rock salt niobium monocarbide [Fm-3m, No. 225] by PET-MAD-S 1.6 (machine-learned potential) → atomic volume 11.4 Å^3/atom [lab value: volume 11.16 Å³/atom (diffraction)]
KLiTa2O6 [R3], at 3 GPa by DFT-PBE → atomic volume 12.3 Å^3/atom
monoclinic Bi4AsTe4Cl [C2/m, No. 12], (100) in-plane biaxial strain of -1% by PBE+D3(BJ) → atomic volume 31.0 Å^3/atom
orthorhombic SnSi5Ge6 [Pmm2, No. 25] by DFT-PBEsol → atomic volume 22.5 Å^3/atom
orthorhombic ordered Mg0.25Zn0.75O [Pmm2, No. 25] by PBE+U → atomic volume 11.5 Å^3/atom
W3Mo [Cmmm] by MACE-MPA-0 (machine-learned potential) → atomic volume 15.9 Å^3/atom
trigonal Na3ClI2 [P-3m1, No. 164], (0001) in-plane biaxial strain of -1.5% by DFT-PBE → atomic volume 30.0 Å^3/atom
trigonal palladium thiophosphate (Pd3P2S8) [P-3m1, No. 164], uniaxially strained by -1.5% along [1-100] by rev-vdW-DF2 → atomic volume 22.6 Å^3/atom [lab value: unstrained Pd3P2S8 (P-3m1): volume 22.54 Å³/atom (diffraction)]
trigonal Al3GaIn2N6 [P3m1, No. 156] by DFT-r2SCAN → atomic volume 12.2 Å^3/atom
cubic GaK2BO4 [F-43m, No. 216] by DFT (LDA) → atomic volume 13.5 Å^3/atom
monoclinic AgMo3 [P2/m, No. 10] by DFT (LDA) → atomic volume 15.3 Å^3/atom
tetragonal lutetium tantalate (LuTaO4) [P-4m2, No. 115] by PET-MAD-S 1.6 (machine-learned potential) → atomic volume 11.0 Å^3/atom [lab value: LuTaO4 (P2/c): volume 11.92 Å³/atom (diffraction)]